Computed values

| Formula | Symmetry | System | Theory | Remark | Result | experiment |
|---|---|---|---|---|---|---|
| CdCl6Si | #146 | freestanding sheet, thickness of 2 layers | rev-vdW-DF2 | doubtful | CBM depth below vacuum 4.1 eV | - |
| HfTiS2Se2 | P2/m | sheet, 1 layer | r2SCAN+D3(BJ) | - | ionization potential 5.9 eV | - |
| CaO6SnSrTi | #82 | - | DFT-PBE | - | me* 0.66 m0 | - |
| Cd2Mg2SeTe3 | #5 | point defect Sb_{Te} (site 1 of 2), 5.56% Sb doping | DFT-r2SCAN | - | unit-cell parameter a 14.38 Å; lattice parameter b 6.352 Å; lattice constant c 6.382 Å; ⟨d⟩ from the doped site to its 4 NNs 2.814 Å; relative change in volume per atom 0.028 % | - |
| Co2Mn | #164 | (0001) face, slab thickness = 17.9 Å | MS2 | doubtful | electron work function 4.8 eV | - |
| In2AlSb3 | P3m1 | (11-20) surface, 6.8 Å film | HSE06@PBE | - | calculated smallest valence-to-conduction band gap at the same k-point 0.972 eV | - |
| GeMgO3 | #12 | (001) face, slab thickness = 6.2 Å | DFT (LDA) | - | ionization potential 7.2 eV | - |
| InN4Sc3 | #221 | - | DFT-r2SCAN | - | average volume per atom 12 Å³ per atom | - |
| Sr2MgWO6 | I4/m | - | HSE06@PBE | - | calculated smallest valence-to-conduction band gap at the same k-point 4.836 eV | optical gap = 3.6 eV (at room temperature, from the onset of optical absorption) |
| 3C-CSi | - | (110) face, 7.7 Å thick hydrogen-passivated film | DFT-PBEsol | - | CBM depth below vacuum 3.2 eV | - |
| AlSb | F-43m | (110) surface, 6.6 Å film | PET-OMAD-S (machine-learned potential) | - | specific surface energy 0.6 J m⁻² | - |
| O4TiZr | #7 | (010) face, slab thickness = 5.0 Å | DFT-PBE | - | calculated smallest valence-to-conduction band gap at the same k-point 3.195 eV | bulk O4TiZr (alloy, Pbcn): band gap = 3.65 eV (diffuse reflectance at room temperature) |
| SnSiGe2 | P3m1 | Bi substituting for Ge (next to 4 Si), 1 in 16 | DFT-PBE | - | calculated occupied-unoccupied gap 0.000 eV | - |
| S2SbSe2Ta | #187 | - | r2SCAN+rVV10 | - | density of states N(E) averaged over approximately EF ± 0.4 eV 0.516 states/eV per atom | - |
| MnTe | P63/mmc | (11-20) surface, 8.1 Å film | DFT (LDA) | doubtful | density of states N(E) averaged over approximately EF ± 0.4 eV 1.198 states/eV per atom | - |
| B4MoV | #47 | point defect W_{V}, substitution level 1/4 | DFT (LDA) | - | density of states N(E) averaged over approximately EF ± 0.4 eV 0.467 states/eV per atom | - |
| CGeSn2 | #31 | (100) face, slab thickness = 5.8 Å | DFT-PBEsol | - | specific surface energy 1.0 J m⁻² | - |
| Fe4Li4S4Se3Te | #156 | - | DFT (LDA) | - | density of states N(E) averaged over approximately EF ± 0.4 eV 0.629 states/eV per atom; E_mix (ref. LiFeSSe and LiFeSTe, both P3m1) -4.539 meV atom⁻¹ | - |
| CoPdSi2 | #4 | (001) face, slab thickness = 9.2 Å | DFT-PBEsol | - | D(EF) 0.625 states/eV per atom | - |
| SSeW | #164 | freestanding sheet, thickness of 2 layers | HSE06@PBE | - | calculated smallest valence-to-conduction band gap at the same k-point 2.313 eV | SSeW (alloy, P63/mmc): optical gap = 1.77 eV (1 layer, micro-photoluminescence peak) |
| PtZnZr4 | #12 | (100) face, slab thickness = 16.3 Å | DFT-PBEsol | - | specific surface energy 2.2 J m⁻² | - |
| HfN4Zr3 | #166 | - | r2SCAN+rVV10 | - | density of states N(E) averaged over approximately EF ± 0.4 eV 0.292 states/eV per atom | - |
| BiCo4Sb3Zr4 | #215 | - | PET-OMat-S (machine-learned potential) | - | arithmetic mean of the Voigt and Reuss shear moduli 77.80 GPa; Hill-averaged Young's modulus 191.0 GPa; highest zone-center phonon frequency of the computed cell 246.2 cm⁻¹; E_mix (ref. ZrCoBi and ZrCoSb, both F-43m) 3.977 meV atom⁻¹; Poisson's ratio (Hill) 0.227; speed of sound (longitudinal, polycrystalline) 5.100 km s⁻¹ | - |
| N3PTi | #15 | point defect Si_{P}, substitution level 1/8 | DFT-PBEsol | - | ⟨d⟩ from the doped site to its 4 NNs 1.743 Å | - |
| AsIn5P2Sb2 | #160 | (11-20) face, slab thickness = 4.4 Å | DFT-r2SCAN | - | mean nearest-neighbor separation 2.587 Å; z_max − z_min of the slab's atomic positions 3.194 Å; minimum nearest-neighbour distance 2.489 Å | - |
| Hf2Zr3SiCN3 | Imm2 | - | DFT-PBEsol | - | density of states N(E) averaged over approximately EF ± 0.4 eV 0.306 states/eV per atom | - |
| Cu2GaInO4 | #164 | - | BLYP | - | average volume per atom 14 Å³ per atom | - |
| BiGeSb3Te7 | #156 | neutral point defect Va_{Sb} (site 3 of 3), cell size N_atoms = 36 | r2SCAN+rVV10 | - | average outward movement of the atoms coordinating the defect site 0.003 Å; greatest distance moved by any host atom 0.215 Å | - |
| bcc Mo | - | - | DFT (LDA) | - | density of states N(E) averaged over approximately EF ± 0.4 eV 0.623 states/eV per atom | - |
| rhombohedral AlLaO3 | R-3c | neutral Al vacancy, 40-atom cell, from the pure elements | DFT-PBEsol | - | formation enthalpy 12.4 eV | - |
| SeTeZn2 | #156 | (11-20) face, slab thickness = 8.3 Å | DFT-PBEsol | - | calculated band gap 1.9 eV | bulk ZnSe0.5Te0.5 (alloy, F-43m): band gap = 2.12 eV |
| AsK3 | #194 | - | HSE06+D3(BJ) | - | calculated largest energy gap near the Fermi level 0.771 eV; calculated occupied-unoccupied gap 0.771 eV | - |